Computed values

Ti6SeO5 [#189] / HSE06 / vt (polycrystal): 4.985 km/s / Debye characteristic temperature from elastic data: 746.3 K
CdCaAsH [#186], +0.5% uniaxial strain along [11-20] / HSE06 / cell volume per atom: 20 Å3/atom
WSSe [P-3m1], -1.6% biaxial strain in the (0001) plane / r2SCAN+D3(BJ) / cell parameter a: 3.181 Å / lattice constant c: 12.83 Å / ρ: 8.713 g cm⁻³ / nearest-neighbor distance averaged over all atoms: 2.439 Å / minimum first-shell distance around W: 2.401 Å / longest center-to-vertex distance in the W coordination polyhedron: 2.515 Å
LiSrCuF6 [P312] / HISS / net magnetic moment μ: 0.2 μB/atom
Li4SrBa [#71] / r2SCAN+rVV10 / DOS within ~0.2 eV of EF: 0.698 states/eV per atom
LiC2N2Br [C2/m] / TASK / effective mass of electrons: 2.45 m_0
wurtzite GaN [P63mc], +2% biaxial strain in the (11-20) plane / PBEsol / computed Eg^dir: 1.528 eV [experiment: unstrained GaN (2H, P63mc): band gap 3.4 eV]
Hg2STe [#160] / r2SCAN / lowest optical phonon frequency at Γ (imaginary shown as negative): 15.89 cm-1
Zn2HgCdMg2Te6 [#3], -2.4% biaxial strain in the (001) plane / TPSSh / computed band gap: 1.0 eV
SnCu3 [#139] / r2SCAN+SOC / cell volume per atom: 14 Å3/atom [experiment: SnCu3 (Cmcm): volume 14.28 Å³/atom (293 K, diffraction)]
CdLaHg4 [#123] / PBEsol / bulk modulus B: 57 GPa
SnIn4O8 [#12], -2.4% uniaxial strain along [001], other dimensions held / HSE06 / computed Eg^dir: 2.977 eV
Sr4BaO5 [#12] / PBEsol / vt (polycrystal): 3.164 km/s / Debye characteristic temperature from elastic data: 401.6 K
Sn2AgPd2 [#164] / PBEsol / DOS within ~0.2 eV of EF: 0.304 states/eV per atom
silver indium disulfide [#31] / HSE06 / cell volume per atom: 25 Å3/atom [experiment: AgInS2 (R-3m): volume 19.76 Å³/atom (diffraction)]
SnSi2Ge2 [#8], at 1 GPa / PBEsol (remark: without LO-TO splitting) / highest Γ-point phonon frequency: 401 cm-1
BiSc2KO6 [#146], at 8 GPa / r2SCAN / cell volume per atom: 13 Å3/atom
K2AuH5 [I4mm] / r2SCAN / effective mass of electrons: 0.72 m_0
IrTaSi [#216], -2.25% biaxial strain in the (001) plane / r2SCAN / cell volume per atom: 17 Å3/atom [experiment: unstrained IrTaSi (Pnma): volume 14.64 Å³/atom (diffraction)]
Ag2HgSiS4 [Pmn21] / HSE06 / computed band gap: 1.7 eV
zirconium orthogermanate [#119] / SCAN0 / computed Eg^dir: 6.265 eV
RuSn2 [I4/mcm], +1% biaxial strain in the (110) plane / HISS / cell volume per atom: 19 Å3/atom [experiment: unstrained RuSn2 (I4/mcm): volume 19.37 Å³/atom (diffraction)]
Sn4Ag [#68] / r2SCAN / computed band gap: 0.0 eV
SnIn [#123], at 2 GPa / PBEsol / cell volume per atom: 25 Å3/atom
In4GaAs5 [R3m] / HISS / computed Eg^dir: 0.605 eV [experiment: In0.8Ga0.2As (alloy, zinc blende, F-43m): band gap 0.52 eV (film, 300 K, photoluminescence)]
ZrHf2GeO8 [#21] / RS-DDH / computed band gap: 6.4 eV
β-silver aluminium oxide / r2SCAN+D4 / average high-frequency dielectric constant: 3.867 / long-wavelength index of refraction (isotropic average): 1.966
Ti4ZnPd [Cmmm] / PET-OMat-S (machine-learned potential) / cell volume per atom: 16 Å3/atom
AlGa3Mg2O8 [#160] / r2SCAN+rVV10 / effective mass of electrons: 0.31 m_0
Cu5In [P2/m] / PBEsol (remark: doubtful: it relaxed to a cell whose proportions differ from the given one's by over 8%) / computed band gap: 0.0 eV
GaAg3 [#221], -0.8% biaxial strain in the (111) plane / PBEsol / cell volume per atom: 16 Å3/atom
lead niobate [#12] / HSEsol / bulk modulus B: 103 GPa